Simulation summary

[SevenNet-l3i5 (machine-learned potential)] Ni3Te2 (space group P21/m): ΔEf = -0.21 eV per atom
[WC] AlGe21Si2 (space group P1, triclinic): computed HOMO-LUMO gap = 0.000 eV
[MACE-MPA-0 (machine-learned potential)] (100)-oriented η2-AlCu surface, film thickness 15.9 Å: surface energy γ = 1.42 J/m^2
[SevenNet-l3i5 (machine-learned potential)] TiMo (space group Cmmm), (010) surface, 11.6 Å film: surface energy γ = 1.86 J/m^2
[PBE+SOC] (100)-oriented PtPdGeSi surface (space group Pmn21, orthorhombic), film thickness 7.2 Å: computed band gap = 0.00 eV
[BLYP] Cd3Se2Te (space group P3m1, trigonal): computed HOMO-LUMO gap = 0.068 eV
[HSE06 hybrid DFT] orthorhombic barium hydride: computed largest energy gap near the Fermi level = 3.841 eV, computed HOMO-LUMO gap = 3.841 eV
[r2SCAN meta-GGA] ordered GeS0.25Se0.25Te0.5 (space group Pm, monoclinic), freestanding sheet, 1L: electron affinity (EA) = 3.74 eV
[DFT (PBEsol)] Ru2CoNiAl4 (space group R-3m, rhombohedral), neutral Va_Al center (8-fold site), 32 atoms/cell: mean radial displacement of the defect's first coordination shell (positive outward) = -0.032 angstrom, largest host-atom relaxation distance = 0.076 angstrom
[DFT (PBEsol)] CsLaSi4 (space group C2221, orthorhombic): electronic density of states near the Fermi level (within about 0.4 eV) = 0.331 states/eV per atom
[DFT (PBE)] TiNiGe (space group Pnma, orthorhombic) (remark: doubtful: it includes the strain energy of another functional's geometry): ΔEf = -0.64 eV per atom
[MACE-MPA-0 (machine-learned potential)] ordered Sr0.5Ca0.5Br1.5Cl0.5 (space group R3m, rhombohedral): maximum phonon frequency at Γ (simulation cell) = 168.3 cm⁻¹
[DFT (PBEsol)] GaAl2PAs2 (space group P3m1, trigonal): lattice constant a = 3.963 angstrom, cell length c = 9.703 angstrom
[HSE06@PBE] α-germanium selenide, freestanding sheet, 2 ML: E_vac − E_VBM = 4.80 eV [experiment: GeSe (orthorhombic (GeS-type, Pnma)): ionisation energy 5.47 eV (photoemission)]
[rVV10] CdPSe3 (space group R-3, rhombohedral): cell volume per atom = 25.4 Å^3/atom
[DFT (PBE)] PbSiGe2 (space group R3m), (11-20) surface, 12.7 Å film: electronic density of states near the Fermi level (within about 0.2 eV) = 0.307 states/eV per atom